Au9Nb2Hf (space group No. 164) / rVV10 (remark: doubtful: a missing or small moment may come from starting with too little spin, or none) / density of states N(E) averaged over approximately E_F ± 0.4 eV: 1.427 states/eV per atom
wurtzite gallium phosphide / DFT (r2SCAN) / V/N: 20.2 Å^3/atom; vs expt.: GaP (F-43m): volume 20.24 Å³/atom (diffraction)
Ni4ZrMg (space group No. 216) / hybrid DFT (HSE06) / K_0: 162 GPa
Ga4AlAs5 (space group R3m) / DFT-PBEsol / formation enthalpy: -0.34 eV per atom
MgTiTeO6 (space group P312) / SevenNet-l3i5 (machine-learned potential) (remark: without LO-TO splitting) / highest optical phonon frequency at Γ: 633 cm⁻¹
calcium zirconate (space group No. 148) / DFT (LDA) (remark: doubtful: it includes the strain energy of another functional's geometry) / formation enthalpy: -3.71 eV per atom; vs expt.: CaZrO3 (Pnma): formation enthalpy -1765.2 kJ/mol, or -3.6591 eV/atom (298 K)
P2Se (space group P21/m), +1.5% biaxial strain in the (001) plane / PET-MAD-S 1.6+D3(BJ) (machine-learned potential) (remark: without LO-TO splitting) / highest optical phonon frequency at Γ: 417 cm⁻¹
Pb6Se2S3 (space group C2) / DFT (r2SCAN) / average distance between S and its 6 nearest neighbours: 2.981 Å / average distance between Se and its 6 nearest neighbours: 3.039 Å
Mg2PbSnSeTe3 (space group No. 6) / hybrid DFT (HSE06) / average Mg-site bond length (4 nearest neighbors): 2.738 Å
ZrSi2-type hafnium disilicide, at 16 GPa / DFT (r2SCAN) / lowest optical phonon frequency at Γ (imaginary shown as negative): 139.1 cm⁻¹
BaLaNi2P2 (space group P-3m1) / DFT (r2SCAN) / density of states N(E) averaged over approximately E_F ± 0.2 eV: 0.371 states/eV per atom
ordered Al0.2In0.4Ga0.4As (space group No. 8) / DFT (r2SCAN) / average electron effective mass: 0.05 m_e
Hg2CdBeTe4 (space group No. 111) / DFT (r2SCAN) / hole effective mass m_h* harmonically averaged over directions: 0.174 m_e
RhTi2 (space group No. 139), -1% uniaxial strain along [001] / DFT (r2SCAN) / lattice constant a: 3.058 Å / lattice constant c: 9.709 Å / ρ: 7.264 g/cm^3 / average nearest-neighbor distance: 2.673 Å / shortest bond length from Ti to its first coordination sphere: 2.673 Å / distance from Ti to its farthest first-shell neighbor: 3.284 Å; vs expt.: unstrained RhTi2 (MoSi2 type, I4/mmm): a = 3.06, c = 9.81 Å (alloy with 30 at.% Rh); unstrained RhTi2 (phase not stated): density 6.76 g/cm³
AlIrTaLi (space group No. 216), +4.5% biaxial strain in the (001) plane, other dimensions held / DFT-PBEsol (remark: doubtful) / relative permittivity ε_r (electronic contribution, averaged over directions): 21.76 / isotropically averaged refractive index n(λ → ∞): 4.665
HfSe (space group I41md) / DFT (LDA) / V/N: 18.6 Å^3/atom
ordered Mg0.5Cd0.5S0.5Te0.5 (space group No. 160) / DFT-PBEsol / formation enthalpy: -0.79 eV per atom
Zr2CdN (space group Cmcm) / DFT-PBEsol / elastic Debye temperature θ_D: 407.2 K
ordered In0.75Ga0.25P0.5Sb0.5 (space group No. 5) / DFT (r2SCAN) / lowest optical phonon frequency at Γ (imaginary shown as negative): 54.49 cm⁻¹
Al3BP4 (space group No. 25) / GW (G0W0 from PBE) / computed energy gap: 1.75 eV
Cd2AsI (space group No. 122), at 2 GPa / CAM-B3LYP / computed direct gap E_g,dir: 3.903 eV
Zn2Hg3CdTe6 (space group No. 156) / DFT-PBEsol / lowest optical phonon frequency at Γ (imaginary shown as negative): 16.60 cm⁻¹ / Tr(κ_L)/3 at 300 K: 1.521 W m⁻¹ K⁻¹ / lattice thermal conductivity κ_⊥ (normal to c) at 300 K: 1.772 W m⁻¹ K⁻¹ / directionally averaged lattice thermal conductivity at 300 K without isotope scattering: 1.533 W m⁻¹ K⁻¹
ordered Mg0.125Cd0.875S0.125Se0.875 (space group No. 156), -1% biaxial strain in the (0001) plane / DFT (r2SCAN) / lowest optical phonon frequency at Γ (imaginary shown as negative): 17.25 cm⁻¹
aluminum tantalate (space group No. 109) / DFT (r2SCAN) / V/N: 10.3 Å^3/atom; vs expt.: AlTaO4 (C2/m): volume 11.73 Å³/atom (diffraction)
BaAu2Sn2 (space group I4/mmm), +1.5% shear strain between [110] and [001] / MACE-MPA-0 (machine-learned potential) / lowest optical phonon frequency at Γ (imaginary shown as negative): 35.89 cm⁻¹
Al2Ga2BAs5 (space group No. 160) / hybrid DFT (HSE06) / computed energy gap: 0.83 eV
YLuO3 (space group No. 11) / hybrid DFT (HSE06) (remark: doubtful) / hole effective mass m_h* harmonically averaged over directions: 1.375 m_e
Pt6VTa (space group No. 65) / DFT-PBEsol / K_0: 285 GPa
Ag3CuBr4 (space group No. 215) / DFT (LDA) / V/N: 26.2 Å^3/atom
WPbSrO6 (space group No. 149) / DFT (r2SCAN) (remark: without LO-TO splitting) / highest optical phonon frequency at Γ: 767 cm⁻¹
LuMgNO (space group No. 123) / MACE-MPA-0 (machine-learned potential) / V/N: 11.8 Å^3/atom
CsScCdCl6 (space group P312) / GW (G0W0 from r²SCAN) / computed energy gap: 7.00 eV